Calculated properties

SrCaPb2Se4 (strontium calcium lead selenide) in Imma; r2SCAN meta-GGA; mean atomic volume 29.3 Å3/atom
InSbP2O8 in C2/m; HSE06 hybrid DFT; mean atomic volume 15.4 Å3/atom
In4GaAsSb4 in Imm2, -0.8% biaxial strain parallel to (001); DFT (PBEsol); mean atomic volume 31.9 Å3/atom
LaIrPdSb2 (lanthanum iridium palladium antimonide) in P4/nmm; r2SCAN meta-GGA; mean atomic volume 22.4 Å3/atom
Cu2HPSe4 in P1; DFT (PBEsol); mean atomic volume 19.1 Å3/atom
MgCd3SSe3 in P3m1, -3% biaxial strain in the (0001) plane; r2SCAN meta-GGA; mean atomic volume 26.4 Å3/atom
LuScNb2Si2 (lutetium scandium niobium silicide) in Pmma; DFT (PBEsol); mean atomic volume 18.6 Å3/atom
TiCrAl6 intermetallic in P4/mmm; MACE-MPA-0 (machine-learned potential); mean atomic volume 15.0 Å3/atom
BiGa2AlN4 (bismuth gallium aluminum nitride) in Ama2; r2SCAN meta-GGA; mean atomic volume 13.1 Å3/atom
Mn2CoPt2Pd3 in Amm2; DFT (PBEsol); mean atomic volume 13.9 Å3/atom
RbErS2 (rubidium erbium sulfide) in R-3m, at p = 6 GPa; SOGGA; mean atomic volume 23.3 Å3/atom; vs experiment: RbErS2 (R-3m) at ambient pressure: volume = 26.67 Å³/atom (293 K, diffraction)
RbPbBi intermetallic in P6_3mc, +3% biaxial strain parallel to (11-20); r2SCAN meta-GGA; mean atomic volume 44.5 Å3/atom
Nb4Ni3Rh intermetallic in Pmmm; DFT (PBEsol); mean atomic volume 14.2 Å3/atom
Al6BAs7 in R3m; r2SCAN meta-GGA; mean atomic volume 21.6 Å3/atom
Co3Pd2Pt3 in P3m1; DFT-LDA; mean atomic volume 13.1 Å3/atom
Bi2Se3 (bismuth selenide) in R-3; SevenNet-l3i5 (machine-learned potential); mean atomic volume 32.9 Å3/atom; vs experiment: Bi2Se3 (R-3m): volume = 28.38 Å³/atom (diffraction)